According to MACE-MPA-0 (machine-learned potential), Ge1 O8 Sn3 in C2/m, #12 has a volume per atom of 12 Å3/atom.
At the DFT (LDA) level, Se1 Te1 Zn2 in R3m, #160 shows a second-order elastic constant C33 of 113.9 GPa, a second-order elastic constant C44 of 24.54 GPa, a Poisson's ratio from the Hill-averaged bulk and shear moduli of 0.302, a polycrystalline longitudinal elastic wave velocity vl of 4.172 km s⁻¹, a vt (polycrystal) of 2.223 km s⁻¹ and a Debye temperature (elastic) of 254.4 K.
According to PET-OMat-S (machine-learned potential), Ge1 Si2 in C2/m, #12 has a volume per atom of 21 Å3/atom.
According to MACE-MPA-0 (machine-learned potential), Co3NiCu3Zn in P-6m2 has a minimum optical phonon frequency ω_min at the Γ point (imaginary modes negative) of 84.54 1/cm.
According to DFT (r2SCAN), Hf1 Nb1 O8 V1 W1 in Pmmm, #47 (remark: doubtful: it includes the strain energy of another functional's geometry) has an E_f of -2.7 eV/atom.
At the PW91 level, akimotoite (MgSiO3) in R-3 shows a volume per atom of 9 Å3/atom. Experimentally, it has a volume of 8.75 Å³/atom (diffraction).
At the PBE+U level, Au8 Eu1 Sn3 Sr2 in Pnnm, #58 shows a lattice parameter along the a axis of 9.757 Å, a unit cell dimension b of 14.42 Å and a length of lattice vector c of 4.753 Å.
According to PET-OMat-S (machine-learned potential), Hf1 O8 Ti1 Zr2 in I4̄2m, #121 (uniaxial strain ε = -0.75% along [001]) has a volume per atom of 11 Å3/atom.
According to DFT-PBEsol, L12 Ni₃Fe (under 2.5 GPa) (remark: without LO-TO splitting) has a highest optical phonon frequency at Γ of 294 1/cm.
According to DFT (r2SCAN), PdAuSn8 in C222 (-0.75% biaxial strain in the (001) plane) (remark: doubtful) has a ΔE vs. the undeformed cell of 0.947 meV/atom.
According to DFT-PBE, C1 N1 Nb1 Zr1 in P4/mmm, #123 has a volume per atom of 12 Å3/atom.
According to WC, Cr1 Mn2 Se3 in C2/m, #12 has a magnetization M of 0.2 Bohr magnetons per atom.
At the DFT-PBE level, Fe1 Ge2 in Fmmm, #69 (biaxial ε∥ = +2%, (001) plane) shows a magnetization M of 0.0 Bohr magnetons per atom.
According to DFT-PBE, C1 Mn2 Mo4 in Fd3̄m, #227 has a volume per atom of 13 Å3/atom.
According to WC, CoNiGeSi in P21 (-0.8% biaxial strain in the (001) plane) has a volume per atom of 12 Å3/atom.
According to DFT (LDA), Ga1 N1 has a minimum optical phonon frequency ω_min at the Γ point (imaginary modes negative) of 139.0 1/cm, a one-third of the trace of the high-frequency dielectric tensor of 5.665, a static refractive index n(0) averaged over directions of 2.380 and a ne − no of 0.036. Experiment gives it an electronic permittivity of 5.5 and a refractive index of 2.33.
At the DFT (r2SCAN) level, TaN in P63/mmc shows an electronic density of states near the Fermi level (within about 0.2 eV) of 0.240 states/eV per atom and an avg. Fermi velocity vF of 5.007 10⁵ m/s.
According to DFT-PBE, ZnGeO3 in Cm has a volume per atom of 11 Å3/atom.
At the PET-OMAD-S (machine-learned potential) level, O6 Pb2 Sn1 Ti1 in P4/mmm, #123 (under 3 GPa) shows a volume per atom of 13 Å3/atom.
At the Stillinger-Weber (force field) level, CdHgZn2S4 in P3m1 shows a volume per atom of 22 Å3/atom.
According to DFT (LDA), As1 Bi5 Se3 Te3 in P3m1, #156 has a calculated band gap of 0.4 eV.
According to hybrid DFT (HSE06), rutile HfO₂ in P4₂/mnm, #136 has a calculated minimum direct band gap of 5.635 eV. In the lab, HfO2 (phase not stated) shows a smallest direct gap of 5.9 eV.
At the DFT-PBE level, hexagonal close-packed K shows a volume per atom of 73 Å3/atom. In the lab, K (Im-3m) shows a volume of 71.77 Å³/atom (66 K, diffraction).
At the WC level, Cd2 Ga1 In1 O8 Sc2 in C2/m, #12 (biaxial ε∥ = -2%, (010) plane) shows a harmonic average of the effective mass of holes over crystal directions of 1.432 m₀.